Simulation summary

stannite Cu2CdSnS4 [I-42m]
functional: GW (G0W0 from HSE06)
theoretical E_g (direct): 1.33 eV
bandgap calculated with spin–orbit coupling (SOC): 1.31 eV
theoretical E_g^dir (with SOC): 1.31 eV
measured: band gap = 1.38 eV, band gap = 1.39 eV (tetragonal)

tetragonal perovskite PbTiO3, r2SCAN-optimized structure
functional: G0W0 from r²SCAN, plus r²SCAN's shift by spin-orbit coupling
theoretical E_g (direct): 4.04 eV

cubic Bi1 Rh1 S1 [P213]
functional: GW (G0W0 from r²SCAN)
theoretical E_g (direct): 1.11 eV
bandgap calculated with spin–orbit coupling (SOC): 0.62 eV
theoretical E_g^dir (with SOC): 0.96 eV

mixed-valence perovskite CsAuCl3, structure from r2SCAN with the rVV10 vdW correction
functional: an optimally tuned hybrid with spin-orbit coupling
theoretical E_g (direct): 1.20 eV

monoclinic Al1 Cr1 La3 S7 [P21]
functional: HSE06 hybrid DFT
theoretical E_g (direct): 2.12 eV

orthorhombic alpha-CuSCN, r2SCAN-optimized structure
functional: G0W0 from r²SCAN, plus r²SCAN's shift by spin-orbit coupling
theoretical E_g (direct): 4.01 eV
measured: CuSCN (rhombohedral beta-CuSCN, R3m): smallest direct gap = 3.84 eV (film, UV-vis absorption)

Rb3Ti3O(PO4)3(P2O7) [Pca21], on the r2SCAN structure
functional: G0W0 from r²SCAN
theoretical E_g (direct): 5.04 eV
measured: band gap = 3.54 eV (orthorhombic, UV-Vis diffuse reflectance)

pyrochlore Y2Ti2O7 [Fd-3m], r2SCAN-optimized structure
functional: G0W0 from r²SCAN
theoretical E_g (direct): 4.63 eV

triclinic Br10 Ir1 La6 [P-1]
functional: HSE06 hybrid DFT
theoretical E_g (direct): 0.67 eV
bandgap calculated with spin–orbit coupling (SOC): 0.54 eV

ceria (CeO2), r2SCAN-optimized structure
functional: G0W0 from r²SCAN
theoretical E_g (direct): 3.36 eV
measured: smallest direct gap = 3.27 eV (cubic fluorite, powder, UV-vis absorption)

orthorhombic Se5 Th2 [Pbcn], r2SCAN-optimized structure
functional: G0W0 from r²SCAN, plus r²SCAN's shift by spin-orbit coupling
theoretical E_g (direct): 1.48 eV

tetragonal O1 Se1 Th1 [P4/nmm], r2SCAN-optimized structure
functional: G0W0 from HSE06
theoretical E_g (direct): 2.18 eV
measured: band gap = 1.65 eV (single crystal, single-crystal optical absorption)

trigonal Fe1 I1 K1 O6 [P312]
functional: r2SCAN meta-GGA
theoretical E_g (direct): 0.93 eV
bandgap calculated with spin–orbit coupling (SOC): 0.86 eV

double perovskite Cs2AgAuCl6 [I4/mmm]
functional: GW (G0W0 from r²SCAN)
theoretical E_g (direct): 1.25 eV
bandgap calculated with spin–orbit coupling (SOC): 1.20 eV
theoretical E_g^dir (with SOC): 1.27 eV

chalcostibite-type CuSbSe2
functional: GW (G0W0 from r²SCAN)
theoretical E_g (direct): 1.26 eV
bandgap calculated with spin–orbit coupling (SOC): 1.17 eV
theoretical E_g^dir (with SOC): 1.20 eV
measured: optical gap = 1.04 eV (taken as an indirect gap, at an unstated temperature, by diffuse reflectance, on a powder)

SrCrO4 [P21/c], on the r2SCAN structure
functional: G0W0 from HSE06
theoretical E_g (direct): 5.41 eV

monoclinic Br4 Cl3 Cs8 [C2/m]
functional: HSE06 hybrid DFT
theoretical E_g (direct): 0.83 eV

tetragonal Ba1 Cu1 F1 Te1 [P4/nmm], r2SCAN-optimized structure
functional: G0W0 from PBE
theoretical E_g (direct): 2.09 eV
measured: band gap = 2.3 eV

tetragonal Ce1 K2 O8 P2 [I41/amd], r2SCAN-optimized structure
functional: G0W0 from PBE
theoretical E_g (direct): 3.90 eV
measured: Ce1 K2 O8 P2 (P21/c): band gap = 2.46 eV (optical absorption)

rhombohedral Bi1 O6 Sr4 [R-3c]
functional: HSE06 hybrid DFT
theoretical E_g (direct): 1.15 eV

rhombohedral O4 Sr1 U1 [R-3m]
functional: GW (G0W0 from r²SCAN)
theoretical E_g (direct): 3.52 eV
QP renormalization factor Z_VBM: 0.72
quasiparticle renormalization factor Z at the CBM: 0.68
bandgap calculated with spin–orbit coupling (SOC): 3.07 eV
theoretical E_g^dir (with SOC): 3.30 eV

triclinic In2 Mn3 O8 [P-1]
functional: HSE06 hybrid DFT
theoretical E_g (direct): 0.26 eV

tetragonal Al1 Cu1 Hg2 S4 [I-4]
functional: GW (G0W0 from r²SCAN)
theoretical E_g (direct): 1.20 eV
bandgap calculated with spin–orbit coupling (SOC): 1.17 eV
theoretical E_g^dir (with SOC): 1.17 eV

orthorhombic Ce1 Cs1 Cu1 S3 [Cmcm]
functional: GW (G0W0 from r²SCAN)
theoretical E_g (direct): 1.79 eV
quasiparticle renormalization factor Z at the CBM: 0.50
bandgap calculated with spin–orbit coupling (SOC): 1.66 eV
theoretical E_g^dir (with SOC): 1.71 eV